DFT results

Formula	Space group	Theory	Volume [Å³ per atom]	observed
SrCuCrAs2	I-4m2	MACE-MPA-0 (machine-learned potential)	20.7	-
Hf2TiSiGe	Pmc21	SCAN+rVV10	17.1	-
Si$_{4}$As$_{3}$NO$_{2}$	P1	LDA	17.3	-
beta-TiAl$_{2}$O$_{5}$	-	r2SCAN	10.2	-
Pt$_{4}$Ta	I4/m	HSE06	15.5	-
wurtzite SiGe	-	r2SCAN	21.3	-
Rh$_{4}$MnHf$_{5}$	P4/mmm	PBEsol	16.5	-
LaGaSe2	Cmcm	r2SCAN	27.6	-
AuIn6Bi2	P2/m	r2SCAN	29.3	-
Zr$_{3}$Sr$_{2}$O$_{8}$	C2/m	PBEsol	15.1	-
Nb$_{2}$Sr$_{2}$O$_{7}$	C2/m	r2SCAN	17.8	Nb2Sr2O7 (Cmc21): volume 13.58 Å³/atom (diffraction)
Al$_{3}$Ga$_{2}$N$_{5}$	C2/m	PET-OMat-S (machine-learned potential)	8.9	-